- K2PbF6 [P-3m1]: hybrid DFT (HSE06) cell volume per atom 16.8 A^3/atom
- W₂TiSe₄Te₂ [P3m1, #156]: rVV10 cell volume per atom 23.8 A^3/atom
- intermetallic Ta₂MoAu [Fm3̄m, #225]: MACE-MPA-0 (machine-learned potential) cell volume per atom 17.0 A^3/atom
- In2Al2N3As [Cmm2], at 1.5 GPa: HSE12 cell volume per atom 15.0 A^3/atom
- Y2Au2Zn [Cmmm]: PET-MAD-S 1.6 (machine-learned potential) cell volume per atom 22.4 A^3/atom
- ordered Hf₀.₅Ti₀.₅RhAs [P4̄m2, #115]: optB86b-vdW cell volume per atom 17.6 A^3/atom
- intermetallic ScAg₅ [F4̄3m, #216]: DFT (r2SCAN) cell volume per atom 18.6 A^3/atom
- BSi₂As [I4̄2d, #122], -1.5% biaxial strain in the (001) plane: MACE-MPA-0 (machine-learned potential) cell volume per atom 15.9 A^3/atom
- Sn2S3 [C2/m]: r²SCAN+rVV10 cell volume per atom 24.0 A^3/atom; vs observed: Sn2S3 (Pnma): volume = 23.28 Å³/atom (diffraction)
- NaGeH3 [P21/m]: PET-MAD-S 1.6 (machine-learned potential) cell volume per atom 14.3 A^3/atom
- B27 titanium monosilicide, +1% biaxial strain in the (001) plane: DFT (LDA) cell volume per atom 14.4 A^3/atom
- In₂STe₂ [Imm2, #44]: hybrid DFT (HSE06) cell volume per atom 34.4 A^3/atom
- LaAsO4 [I41/amd]: r²SCAN+rVV10 cell volume per atom 14.8 A^3/atom
- K3Sb [P63/mmc]: DFT (LDA) cell volume per atom 39.0 A^3/atom; vs observed: volume = 42.02 Å³/atom (diffraction)
- Cs₃WO₃F₃ [R3, #146]: DFT (r2SCAN) cell volume per atom 21.6 A^3/atom
- intermetallic Sc₅TiW₂Zn₄ [I4mm, #107]: HSE12s cell volume per atom 18.5 A^3/atom